Calculated properties

With hybrid DFT (HSE06), we obtain for GaZnSbTe (R3m, #160) a ΔE_f of -0.41 eV per atom.
With r2SCAN+D4, we obtain for La2HPO2 (Cm) a density ρ of 5.45 g/cc and a decomposition energy (negative if stable) of -11 meV atom⁻¹.
Calculations on Ca3Ta2Nb4O12 (Pmm2) with DFT (r2SCAN) yield a cell volume per atom of 12.6 Å³ per atom.
With r2SCAN+rVV10, we obtain for CuZnAuSiTe4 (I-4) (temperature: 300) a highest principal lattice thermal conductivity (LTC) at 300 K from an r2SCAN phonon BTE calculation of 1.14 W/(m K), a Tr(κ_L)/3 of the isotopically pure material at 300 K (BTE, r2SCAN functional) of 1.06 W/(m K), a 4ph scattering rate Γ_4ph normalised by the total rate for heat-carrying modes at 300 K (BTE with r2SCAN force constants) of 22.9 %, a phonon mean free path at which the normalized cumulative κ_L reaches 0.5 (BTE with r2SCAN, T = 300 K) of 18.4 nm, a κ_ph,a (300 K, r2SCAN BTE) of 1.14 W/(m K) and a κ_L along b at 300 K (r2SCAN, phonon BTE) of 1.14 W/(m K).
Calculations on the (310) surface of tungsten oxytetrachloride (WOCl₄) (I4, #79) with r2SCAN+rVV10 yield a γ_surf of 0.14 J m⁻².
Calculations on Na3IrB (P4/nmm) with r2SCAN, from the optical spectrum yield a free-carrier plasma energy of 4.64 eV.
Calculations on CaDy16ZrSe9S18 (P1) with DFT (r2SCAN) (remark: 4f moments left out) yield a magnetic moment of 0.00 μ_B/atom.
With G0W0 from r2SCAN, with spin-orbit coupling where it matters, at 300 K, we obtain for silicon carbide (SiC) (Pbca, #61) (start: r²SCAN, carriers: holes) a hole DOS effective mass (G0W0) of 1.57 m_0.
With r2SCAN+U, we obtain for nickel metavanadate (NiV₂O₆) (R3, #146) a density ρ of 4.43 g/cc.
Calculations on MgNiO2 (I41/amd) with Boltzmann equation in r2SCAN+U (remark: without scattering by spins) yield a κ_lat anisotropy ratio (max/min) at 300 K from BTE calculations using r2SCAN with a Hubbard U correction of 1.05, a lattice thermal conductivity along the least conductive direction at 300 K (BTE, r2SCAN+U) of 35.75 W/(m K), an average lattice thermal conductivity at 300 K from the Boltzmann transport equation with r2SCAN+U of 36.95 W/(m K) and an average lattice thermal conductivity at 300 K for a grain size of 20 nm (r2SCAN+U) of 7.4 W/(m K).
With DFT (r2SCAN), we obtain for the Zn₂Mo(11-23) surface (P6₃/mmc, #194) a γ_surf of 2.11 J m⁻².
Calculations on Cs2S2O6 (P63mc) with r2SCAN+rVV10 yield a cell volume per atom of 19.2 Å³ per atom. In experiments on it, the volume is 20.19 Å³/atom (diffraction).
Calculations on BiInO3 (R3c) with r2SCAN+rVV10 yield a cell volume per atom of 14.2 Å³ per atom. Experiment gives BiInO3 (Pna21) a volume of 13.99 Å³/atom (diffraction).
With DFT (r2SCAN), we obtain for the Al₃Co₂Mn₅V₂(01-13) surface (P-3m1, #164) a γ_surf of 2.24 J m⁻².
Calculations on gallium phosphide (GaP) (temperature: 300) with hybrid DFT (HSE06) yield a largest principal value of the lattice thermal conductivity tensor at 300 K (HSE06, phonon BTE) of 106.84 W/(m K), a mean lattice contribution to the thermal conductivity at 300 K with all elements monoisotopic (Boltzmann equation, HSE06) of 118.83 W/(m K), a proportion of heat-carrying phonon scattering due to 4-phonon interactions at 300 K (Peierls-Boltzmann equation, HSE06 hybrid functional) of 15.1 %, a phonon mean free path at 50% cumulative lattice thermal conductivity at 300 K (BTE, HSE06) of 798.2 nm, a κ_L along a at 300 K (HSE06, BTE) of 106.84 W/(m K) and a κ_ph,b (300 K, HSE06 BTE) of 106.84 W/(m K). When it is measured, the thermal conductivity is 0.77 W/(cm K) (300 K, n-type).
With DFT (r2SCAN), we obtain for Sc₄O₃N (R-3m, #166) an Allen-Dynes logarithmic average frequency ω_ln calculated with the r2SCAN functional of 27.8 meV, an intrinsic London penetration depth calculated with r²SCAN of 46 nm, a r2SCAN superconducting coherence length in the clean limit of 63 nm, a r2SCAN superconducting gap anisotropy on the Fermi surface of 69 %, a r2SCAN product λ⟨ω²⟩ of EPC constant and mean square phonon frequency of 813 meV² and a clean-limit depairing current density of 74 MA/cm².
With DFT (r2SCAN), we obtain for MnLa₃ON₄ (I4/mcm, #140) a magnetic moment of 0.00 μ_B/atom.
With Boltzmann equation in r2SCAN+rVV10, we obtain for V₂Cu₆SeS₇ (R3m, #160) (temperature: 300, grain: 50) an orientation-averaged phonon thermal conductivity at 300 K from r²SCAN Boltzmann transport calculations of 9.07 W/(m K), a lattice contribution to the thermal conductivity along the least conducting axis at 300 K, calculated by solving the BTE with the r²SCAN functional of 8.79 W/(m K), a lattice thermal conductivity anisotropy ratio κ_max/κ_min at 300 K (BTE, r2SCAN) of 1.10, a mean relative phonon linewidth at 300 K (BTE, r2SCAN) of 1.37 %, a relative coherence contribution to the lattice thermal conductivity at 300 K (BTE, r2SCAN) of 1.35 % and a direction-averaged lattice thermal conductivity κ_L for 50 nm grains at 300 K from dispersion-corrected r2SCAN of 2.7 W/(m K).
Calculations on Mn2CoIr6Ga2Ge (Immm) with DFT (r2SCAN) yield a ΔE_f of -0.36 eV per atom.
Calculations on CuB4As3S2 (I-4m2) with DFT (r2SCAN) yield a cell volume per atom of 14.0 Å³ per atom.
Calculations on CuOs₃Y₂ (R-3m, #166) with DFT (r2SCAN) yield a computed energy gap of 0.00 eV.
With DFT (r2SCAN), we obtain for InCd (R-3m, #166) a ΔE_f of 0.03 eV per atom.
Calculations on SnAlPO₆ (P312, #149) with DFT (r2SCAN) yield a shear elastic modulus of 152 GPa and a Young's modulus of 379 GPa.
With DFT (r2SCAN), we obtain for Sc4In4N (P4/mmm) a minimum over directions of the r2SCAN phonon-limited resistivity ρ at 300 K of 24.81 micro-ohm cm, a resistivity anisotropy ρ_max/ρ_min (r2SCAN) of 1.05, a phonon contribution to the resistivity at 77 K (Ziman formula, r2SCAN meta-GGA) of 3.93 micro-ohm cm, a temperature coefficient of resistivity (TCR) due to electron-phonon scattering at 300 K, calculated with r2SCAN of 0.366 % per K, a Drude momentum relaxation time at T = 300 K calculated with r²SCAN of 20.0 fs and a ħω_p (r²SCAN) of 3.12 eV.
Calculations on BiSbTe₃ (R3m, #160) (temperature: 300) with derived from AMSET without the carriers' screening of phonons (r2SCAN's bands fitted to HSE06's, with spin-orbit coupling), and from the phonons' Boltzmann equation (r2SCAN+rVV10) yield a maximum p-type thermoelectric figure of merit at 600 K (κ_L scaled from 300 K) of 0.77.
Calculations on CuCdPtTiO6 (P2221) (temperature: 300) with Boltzmann equation in r2SCAN+rVV10 (remark: without scattering by spins) yield an orientation-averaged phonon thermal conductivity at 300 K from r²SCAN Boltzmann transport calculations of 6.13 W/(m K), a lowest directional κ_L at 300 K (r2SCAN+vdW) of 4.04 W/(m K) and a κ_lat anisotropy (most conductive over least conductive direction) at T = 300 K in r2SCAN with a dispersion correction of 2.
Calculations on RbB₄N₄ (P-3m1, #164) with r2SCAN+rVV10 yield a cell volume per atom of 18.1 Å³ per atom.
Calculations on the Sr₃Ge₂P₂(10-2) surface (P2₁/m, #11) with r2SCAN+rVV10 yield a work function φ of 2.26 eV.
With DFT (r2SCAN), we obtain for Nb₂InO₆ (P4₂/mnm, #136) (remark: the magnetic order is undecided) a magnetic moment of 0.11 μ_B/atom.
With r2SCANh, we obtain for Hf₃ON₃ (I-43m, #217) a cell volume per atom of 13.2 Å³ per atom.
Calculations on the TaDyN₂(10-11) surface (P6₃/mmc, #194) with DFT (r2SCAN) yield a work function φ of 3.24 eV.
Calculations on SnHg₂S₂Br₂ (P2₁/c, #14) with hybrid DFT (HSE06) yield a computed E_g (direct) of 2.84 eV and a bandgap calculated with spin–orbit coupling (SOC) of 2.67 eV.